Simulation summary

Ti2ReB2 (space group P4/mbm)
functional: hybrid DFT (HSE06)
mean atomic volume: 11.0 A^3/atom
expt.: volume 11.09 Å³/atom (diffraction)

TaZr2S5Se (space group P3m1)
functional: r2SCAN+D3(BJ)
mean atomic volume: 21.8 A^3/atom

MgGe2O5 (space group Cmcm)
functional: SevenNet-l3i5 (machine-learned potential)
mean atomic volume: 11.1 A^3/atom

ScTiW4 (space group F-43m)
functional: DFT-LDA
mean atomic volume: 17.0 A^3/atom

In4AlAs5 (space group R3m)
functional: OFR2
mean atomic volume: 27.0 A^3/atom

PbHg4Se2Te3 (space group R3m)
functional: DFT (PBEsol)
mean atomic volume: 34.1 A^3/atom

BI3 (space group P63/m), at 6 GPa
functional: rVV10
mean atomic volume: 28.8 A^3/atom
expt.: BI3 (P63/m) at ambient pressure: volume 38.96 Å³/atom (diffraction)

Sc2AgGa3 (space group Pmm2), at 4 GPa
functional: PET-OMat-S (machine-learned potential)
mean atomic volume: 17.6 A^3/atom